{"formula": "tetragonal SmNiSi", "sg": "No. 109", "xc": "PBEsol", "a-axis lattice constant [Å]": 4.045, "cell parameter along the c axis [Å]": 13.60, "mass per unit volume [g/cm3]": 7.077, "mean nearest-neighbour (NN) spacing [Å]": 2.531}
{"formula": "Ta2GaC", "sg": "P63/mmc", "case": "at 15 GPa", "xc": "r2SCAN", "a-axis lattice constant [Å]": 3.040, "cell parameter along the c axis [Å]": 13.30, "mass per unit volume [g/cm3]": 13.84, "mean nearest-neighbour (NN) spacing [Å]": 2.292, "mean Ga-site bond distance (CN = 12) [Å]": 2.885, "experiment": "Ta2GaC (P63/mmc) at ambient pressure: a = 3.104, c = 13.57 Å (cell quoted from ICSD 617926), density = 13.05 g/cm³ (theoretical density from lattice parameters)"}
{"formula": "Pb7SnSe8", "sg": "Fm-3m", "xc": "HSE06", "a-axis lattice constant [Å]": 12.30, "mass per unit volume [g/cm3]": 7.851, "mean nearest-neighbour (NN) spacing [Å]": 3.064, "distance from selenium to the closest atom in its first coordination shell [Å]": 3.044, "first-shell Se bond distance (max.) [Å]": 3.107}
{"formula": "hexagonal BaIrO3", "sg": "No. 194", "xc": "r2SCAN", "a-axis lattice constant [Å]": 5.766, "cell parameter along the c axis [Å]": 5.071, "mass per unit volume [g/cm3]": 8.588, "mean nearest-neighbour (NN) spacing [Å]": 2.198, "experiment": "BaIrO3 (5H, C2/m): density = 9.08 g/cm³ (crystallographic density)"}
{"formula": "tetragonal Li2ZnGeS4", "sg": "No. 121", "xc": "HSE06", "a-axis lattice constant [Å]": 5.286, "cell parameter along the c axis [Å]": 11.32, "mass per unit volume [g/cm3]": 2.941, "mean nearest-neighbour (NN) spacing [Å]": 2.284, "experiment": "Li2ZnGeS4 (α, orthorhombic): density = 2.922 g/cm³ (calculated from X-ray cell)"}
{"formula": "In9GaPb2", "sg": "P4/mmm", "xc": "r2SCAN", "a-axis lattice constant [Å]": 5.081, "cell parameter along the c axis [Å]": 12.47, "mass per unit volume [g/cm3]": 7.828, "mean nearest-neighbour (NN) spacing [Å]": 3.247, "distance from gallium to the closest atom in its first coordination shell [Å]": 3.180, "first-shell Ga bond distance (max.) [Å]": 3.593}
{"formula": "HfGeTe4", "sg": "Cmc21", "case": "at 1.5 GPa", "xc": "r²SCAN+rVV10", "a-axis lattice constant [Å]": 3.967, "cell parameter along the c axis [Å]": 10.93, "mass per unit volume [g/cm3]": 7.435, "mean nearest-neighbour (NN) spacing [Å]": 2.722, "mean Hf-site bond distance (CN = 8) [Å]": 2.943, "experiment": "HfGeTe4 (Cmc21): a = 3.979, b = 15.953, c = 10.973 Å (290 K, diffraction, on the paper's own axes); HfGeTe4 (orthorhombic, Cmc21) at ambient pressure: density = 7.35 g/cm³ (113 K, X-ray density)"}
{"formula": "RhIn2", "sg": "Fm-3m", "xc": "r2SCAN", "a-axis lattice constant [Å]": 6.321, "mass per unit volume [g/cm3]": 8.747, "mean nearest-neighbour (NN) spacing [Å]": 2.737, "shortest Rh nearest-neighbor distance [Å]": 2.737}
{"formula": "tetragonal SiH8", "sg": "No. 119", "xc": "HSE06+D3", "a-axis lattice constant [Å]": 5.363, "cell parameter along the c axis [Å]": 7.445, "mass per unit volume [g/cm3]": 0.561, "mean nearest-neighbour (NN) spacing [Å]": 1.155, "distance from silicon to the closest atom in its first coordination shell [Å]": 1.482, "first-shell Si bond distance (max.) [Å]": 1.482}
{"formula": "orthorhombic C4H10N2O4", "sg": "No. 56", "xc": "r²SCAN+D3(BJ)", "a-axis lattice constant [Å]": 7.620, "b lattice parameter [Å]": 8.540, "cell parameter along the c axis [Å]": 10.22, "mass per unit volume [g/cm3]": 1.499, "mean nearest-neighbour (NN) spacing [Å]": 1.119, "distance from oxygen to the closest atom in its first coordination shell [Å]": 1.247, "experiment": "a = 7.782, b = 8.642, c = 10.23 Å (293 K, diffraction, on the paper's own axes)"}
{"formula": "trigonal Sn2Re2Se5Te3", "sg": "No. 156", "case": "at 6 GPa", "xc": "r²SCAN+rVV10", "a-axis lattice constant [Å]": 3.549, "cell parameter along the c axis [Å]": 24.85, "mass per unit volume [g/cm3]": 8.499, "mean nearest-neighbour (NN) spacing [Å]": 2.670, "distance from selenium to the closest atom in its first coordination shell [Å]": 2.525, "first-shell Se bond distance (max.) [Å]": 2.705}
{"formula": "orthorhombic GeSiC", "sg": "No. 46", "case": "at 9 GPa", "xc": "r2SCAN", "a-axis lattice constant [Å]": 2.567, "b lattice parameter [Å]": 5.079, "cell parameter along the c axis [Å]": 11.67, "mass per unit volume [g/cm3]": 4.923, "mean nearest-neighbour (NN) spacing [Å]": 1.836}
{"formula": "tetragonal MnCo2Al", "sg": "No. 123", "xc": "r2SCAN", "a-axis lattice constant [Å]": 5.671, "cell parameter along the c axis [Å]": 5.659, "mass per unit volume [g/cm3]": 7.291, "mean nearest-neighbour (NN) spacing [Å]": 2.442}
{"formula": "monoclinic ZrSn3TeS7", "sg": "No. 6", "xc": "r²SCAN+D3(BJ)", "a-axis lattice constant [Å]": 8.920, "b lattice parameter [Å]": 3.669, "cell parameter along the c axis [Å]": 8.981, "mass per unit volume [g/cm3]": 4.523, "mean nearest-neighbour (NN) spacing [Å]": 2.580, "lattice parameter β (conventional cell) [°]": 93.18}
{"formula": "tetragonal Ni4Pt4Cu", "sg": "No. 139", "xc": "PBEsol", "a-axis lattice constant [Å]": 7.914, "cell parameter along the c axis [Å]": 3.668, "mass per unit volume [g/cm3]": 15.59, "mean nearest-neighbour (NN) spacing [Å]": 2.562, "distance from copper to the closest atom in its first coordination shell [Å]": 2.619, "first-shell Cu bond distance (max.) [Å]": 2.707}
{"formula": "tetragonal MoRh", "sg": "No. 123", "case": "-2.4% biaxial strain in the (001) plane", "xc": "r2SCAN", "a-axis lattice constant [Å]": 2.662, "cell parameter along the c axis [Å]": 3.975, "mass per unit volume [g/cm3]": 11.72, "mean nearest-neighbour (NN) spacing [Å]": 2.662, "distance from rhodium to the closest atom in its first coordination shell [Å]": 2.662, "first-shell Rh bond distance (max.) [Å]": 2.738}